DFT results

crystal & space group & case & method & result & measured \\
\hline
V4AuAlC2 & P-6m2 & - & HISS & calculated E$_{gap}$ 0.00 eV & - \\
Na2In2SeTe3 & C2 & - & PET-OMat-S (machine-learned potential) & bulk modulus K 21 GPa & - \\
orthorhombic copper chromium oxide (CuCrO$_2$) & No. 63 & at p = 4.5 GPa & AM05+U & maximum atom-resolved spin moment 2.921 Bohr magnetons & CuCrO2 (R-3m): ordered moment = 2.8 μB (for Cr, give or take 0.2, the largest moment of an elliptical helix, at 5 K, by neutron diffraction, on a single crystal) \\
orthorhombic Fe-Ir compound FeIr$_5$ & No. 65 & under uniaxial strain of +1.2% in the [100] direction & LDA & magnetic moment per atom 0.00 μB/atom & - \\
antifluorite Mg$_2$C & - & (001) biaxial strain, ε = -1.5% & PBEsol & energy difference ΔE with respect to the unstrained lattice 6.197 meV atom⁻¹; average in-plane normal stress (+ tensile, − compressive) -4.552 GPa & - \\
hexagonal lanthanum lutetium scandium oxide (La$_2$LuScO$_6$) & No. 187 & - & revPBE0+SOC & calculated E$_{gap}$ 3.83 eV & - \\
monoclinic beryllium copper gallium telluride (BeCuGaTe$_3$) & No. 8 & - & PBEsol+D3(BJ) & effective mass of electrons 0.18 m0 & - \\
rhombohedral scandium calcium bismuth oxide (ScCa$_2$BiO$_6$) & No. 146 & [0001]–[11$\bar{2}$0] shear strain: +3.38% & QSGW & calculated direct band gap 5.329 eV & - \\